Calculated properties

| formula | space group | system | experiment | functional | remark | result |
|---|---|---|---|---|---|---|
| WMo₂NbTe₈ | Pm | - | - | rSCAN | - | electronic density of states near the Fermi level (within about 0.4 eV) 0.300 states/eV per atom |
| ZrMoSeTe₃ | P3m1 | - | - | rev-vdW-DF2 | - | electronic density of states near the Fermi level (within about 0.2 eV) 0.313 states/eV per atom |
| Sn₅Bi₃ | R3m | - | - | PET-OMAD-S (machine-learned potential) | without LO-TO splitting | maximum zone-center phonon frequency (no LO-TO splitting) 111 cm-1 |
| TiS₃ | P2₁/m | (001)-plane biaxial strain: -0.75% | - | PBE+D3(BJ) | - | distance from titanium to the furthest atom in its first coordination sphere 2.594 Å; (001) out-of-plane strain 0.308 % |
| BaPbTi₂O₆ | Pmm2 | (001)-plane biaxial strain: +1.5% | - | DFT (PBEsol) | - | unit cell dimension a 3.992 Å; b-axis length 7.968 Å; cell parameter along the c axis 4.011 Å; mass per unit volume 6.980 g/cm^3; avg. NN distance r_NN 2.059 Å; shortest Ba–X distance (X in the first shell) 2.776 Å |
| Ti₃VO₈ | C2/m | - | - | WC | doubtful: it includes the strain energy of another functional's geometry | E_f -2.89 eV per atom |
| SnOHCl | Pmm2 | at the lattice parameters of TiOHCl | - | BLYP | - | electronic density of states near the Fermi level (within about 0.2 eV) 0.040 states/eV per atom |
| SnPtS₄ | - | two-dimensional crystal, strained +3.6% along both in-plane axes | - | HSE06@PBE | - | calculated energy band gap 2.24 eV |
| Ag₃Au₃Sn₂ | R3m | - | - | PET-OMat-S (machine-learned potential) | - | wavenumber of the lowest-lying optical phonon at the Brillouin zone centre (negative if imaginary) 21.53 cm-1 |
| Au2PbS3 | Cc | - | - | DFT (PBE) | - | shortest Au–X distance (X in the first shell) 2.295 Å; distance from gold to the furthest atom in its first coordination sphere 2.313 Å |
| half-Heusler YPtSb | - | ε_biax = +2% in the (001) plane, all other strains zero | - | DFT (PBE) | without LO-TO splitting | maximum zone-center phonon frequency (no LO-TO splitting) 168 cm-1 |
| Bi | Fm-3m | - | Bi (R-3m): volume 35.39 Å³/atom (diffraction) | SCAN | - | average volume per atom 30.9 Å3/atom |
| famatinite-type Ga₃AlAs₄ | - | ε_[100] = +1%, uniaxial | - | MACE-MPA-0 (machine-learned potential) | - | wavenumber of the lowest-lying optical phonon at the Brillouin zone centre (negative if imaginary) 84.70 cm-1 |
| Mg₄CuGaO₆ | P2/m | - | - | DFT (PBEsol) | - | unit cell dimension a 5.212 Å; b-axis length 3.033 Å; cell parameter along the c axis 7.306 Å; mass per unit volume 4.710 g/cm^3; avg. NN distance r_NN 2.002 Å; conventional unit-cell parameter β 94.75 deg |
| Ti₂Pt₃Se₁₀ | P-3m1 | (11-20)-plane biaxial strain: -1.5% | - | PBE+D3(BJ) | - | average volume per atom 20.1 Å3/atom |
| Mg₃Zn₅O₈ | Pm | ε_[001] = +1%, uniaxial | - | DFT (PBEsol) | - | harmonic average of the effective mass of holes over crystal directions 0.791 m₀; strain energy E_s 0.366 meV/atom; uniaxial stress (tension positive) 1.137 GPa |
| WB4 | Immm | - | - | DFT (PBEsol) | without LO-TO splitting | maximum zone-center phonon frequency (no LO-TO splitting) 866 cm-1 |
| Hg₇S₄Se₃ | R3m | - | - | PET-MAD-S 1.6+D3(BJ) (machine-learned potential) | - | wavenumber of the lowest-lying optical phonon at the Brillouin zone centre (negative if imaginary) 13.02 cm-1 |
| O3-KCrS₂ | - | - | ordered moment 3.04 μB (for Cr, powder neutron diffraction) | DFT (PBE) | - | maximum local spin moment 2.952 μ_B |
| FeGaO₃ | R32 | under 4 GPa | - | DFT (PBEsol) | - | average volume per atom 9.6 Å3/atom |
| Heusler MnNi₂Sn | - | - | saturation moment per atom 0.995 μB (L2_1 Heusler) | revPBE+SOC | - | total magnetic moment per atom 1.02 μB/atom |
| PbCaVO₄ | I4mm | - | - | PET-OMat-S (machine-learned potential) | without LO-TO splitting | maximum zone-center phonon frequency (no LO-TO splitting) 561 cm-1 |
| GaAl₂AsSb₂ | Imm2 | under 3 GPa | - | DFT (PBEsol) | - | wavenumber of the lowest-lying optical phonon at the Brillouin zone centre (negative if imaginary) 54.58 cm-1 |
| InAs | - | ε_biax = -4.5% in the (001) plane, all other strains zero | unstrained InAs (zincblende, F-43m): band gap 0.35 eV (300 K) | hybrid DFT (HSE06) | - | calculated energy band gap 0.89 eV |